- B2 CoGa [Pm-3m]: HISS near-Fermi-level density of states (DOS, window half-width ≈ 0.2 eV) 0.241 states/eV per atom, mean Fermi velocity ⟨vF⟩ 3.768 10⁵ m/s
- VSn [P6/mmm]: DFT-PBEsol ρ × λ parallel to the c axis 32.03 10⁻¹⁶ Ω m²
- Cu2Sb-type MnAlGe [P4/nmm], -1% uniaxial strain along [001]: DFT-PBEsol cell volume per atom 14.3 A^3/atom; vs experiment: unstrained MnAlGe (P4/nmm): volume 15.15 Å³/atom (diffraction)
- dihafnium sulfide [P6_3/mmc], biaxial ε∥ = +1.5%, (0001) plane: DFT-r2SCAN lowest zone-centre optic mode frequency (negative when imaginary) 79.13 1/cm
- BaCuIn3 [Pm-3m]: DFT-r2SCAN ρ_calc 6.489 g cm⁻³, mean nearest-neighbour (NN) spacing 2.808 Å, a-axis lattice constant 5.187 Å, average nearest-neighbor distance at the 6-coordinate Cu site 2.593 Å
- ZnHgPb2O6 [R3]: DFT-HSE06 formation enthalpy -0.76 eV atom⁻¹
- Ca2MgN2 [C2/m]: AM05 cell volume per atom 17.1 A^3/atom
- Na2PbGeS4 [I-42m]: PBE0 cell volume per atom 24.3 A^3/atom
- quartz (silicon dioxide) [P3_221], +2% (0001) biaxial strain, out-of-plane dimension fixed: SCAN+rVV10 computed smallest valence-to-conduction band gap at the same k-point 6.704 eV; vs experiment: unstrained SiO2 (P42/mnm): optical gap 8.75 eV (single crystal, 290 K, optical absorption threshold)
- Cs2MoO2S2 [C2/c], biaxial ε∥ = -3.6%, (001) plane: r²SCAN+D3(BJ) cell volume per atom 26.7 A^3/atom
- tungstenite (tungsten disulphide) [P6_3/mmc]: r²SCAN+D3(BJ) computed smallest valence-to-conduction band gap at the same k-point 1.898 eV; vs experiment: smallest direct gap 1.97 eV (roughly, as the A exciton's energy, at an unstated temperature, by spectroscopic ellipsometry, on exfoliated multilayer flakes)
- PbCdSe2 [P4/nmm]: PBEsol+SOC (remark: doubtful: it includes the strain energy of another functional's geometry) formation enthalpy -0.45 eV atom⁻¹
- Ca3WO6 [C2/m]: DFT-HSE06 computed smallest valence-to-conduction band gap at the same k-point 4.623 eV
- YTaSbO [P4/nmm]: SevenNet-l3i5 (machine-learned potential) cell volume per atom 19.9 A^3/atom
- Ag2PS4 [I-42m]: DFT-PBEsol near-Fermi-level density of states (DOS, window half-width ≈ 0.2 eV) 0.526 states/eV per atom, isotropic shear modulus μ (Hill approximation) 5.94 GPa, Hill Young's modulus EH 16.97 GPa, elastic constant C11 55.14 GPa, elastic constant C12 43.24 GPa, elastic constant C13 38.31 GPa
- La2NiZn [Amm2], +1.5% biaxial strain in the (001) plane: DFT-HSE06 near-Fermi-level density of states (DOS, window half-width ≈ 0.2 eV) 0.736 states/eV per atom, mean Fermi velocity ⟨vF⟩ 2.611 10⁵ m/s, energy difference ΔE with respect to the unstrained lattice 2.253 meV/atom, direction-averaged in-plane stress σip (positive for tension) 0.852 GPa